DFT results

Task: estimate the DFT-r2SCAN result for a random alloy of SrZrxSn1−xO3 (x = 0.5) [Pnma].
Answer: volume 13.6 A^3/atom

Q: What does DFT-r2SCAN give for a random alloy of NbxCr1−xSi2 (x = 0.722) [P6_222]?
A: The volume is 13.8 A^3/atom.

Task: estimate the DFT-r2SCAN result for a random alloy of NiAl1−xGax (x = 0.267) [Pm-3m].
Answer: volume 11.8 A^3/atom

Q: What does DFT-r2SCAN give for Mg2Mo3O8 [P63mc]?
A: The volume is 11.4 A^3/atom.
As measured, Mg2Mo3O8 (P63mc) has a volume of 10.93 Å³/atom (293 K, diffraction).

Q: What does DFT-r2SCAN give for Ba1 O9 Ti4 [Pmmn]?
A: The volume is 12.5 A^3/atom.

Q: What does r²SCAN+rVV10 give for At2 Ge1 [P-3m1]?
A: The volume is 37.8 A^3/atom.

Task: estimate the r²SCAN+U result for a random alloy of VxCr1−xO2 (x = 0.75) [Pmma].
Answer: volume 9.9 A^3/atom

Task: estimate the DFT-r2SCAN result for C1 Cs1 Li1 N2 [P2/c].
Answer: volume 16.1 A^3/atom

Task: estimate the DFT-r2SCAN result for C2 Ta1 Ti1 [P4/mmm].
Answer: volume 10.7 A^3/atom

Task: estimate the DFT-r2SCAN result for monoclinic Nb6C5.
Answer: volume 12.2 A^3/atom
In experiments on it, the volume is 12.00 Å³/atom (diffraction).

Task: estimate the r²SCAN+rVV10 result for trigonal GeSb2Te4.
Answer: volume 31.0 A^3/atom

Q: What does DFT-r2SCAN give for Ba1 Ir1 O5 [P-1]?
A: The volume is 13.8 A^3/atom.

Task: estimate the DFT-r2SCAN result for B2 Ru3 Yb1 [P6/mmm].
Answer: volume 12.9 A^3/atom
Measurements on it find a volume of 12.89 Å³/atom (diffraction).

Q: What does DFT-r2SCAN give for Bi1 Dy1 Rh1 [P-62m]?
A: The volume is 22.1 A^3/atom.

Q: What does DFT-r2SCAN give for a random alloy of (GaxB1−x)2Se3 (x = 0.625) [Cc]?
A: The volume is 22.1 A^3/atom.

Q: What does r²SCAN+rVV10 give for SrAs2O4 [C2/m]?
A: The volume is 17.0 A^3/atom.

Task: estimate the r²SCAN+rVV10 result for a random alloy of ZrTe0.75Se2.25 [P2_1/m].
Answer: volume 25.9 A^3/atom

Q: What does DFT-r2SCAN give for Be2 S1 Se1 [I-42d]?
A: The volume is 15.8 A^3/atom.

Task: estimate the DFT-r2SCAN result for a random alloy of MgxZn1−xSiP2 (x = 0.625) [I-42d].
Answer: volume 20.1 A^3/atom

Q: What does r²SCAN+U give for Ba2MnSbO6 [I4/mmm]?
A: The volume is 13.5 A^3/atom.

Task: estimate the DFT-r2SCAN result for a random alloy of YLaO3 [Ia-3].
Answer: volume 16.6 A^3/atom

Q: What does r²SCAN+rVV10 give for HgNp2Br8 [C2/m]?
A: The volume is 34.3 A^3/atom.

Task: estimate the DFT-r2SCAN result for O2 Zn1 [Pa-3].
Answer: volume 9.6 A^3/atom

Q: What does r²SCAN+rVV10 give for InTe [Pm-3m]?
A: The volume is 28.1 A^3/atom.
Measurements on InTe (Fm-3m) find a volume of 29.22 Å³/atom (diffraction).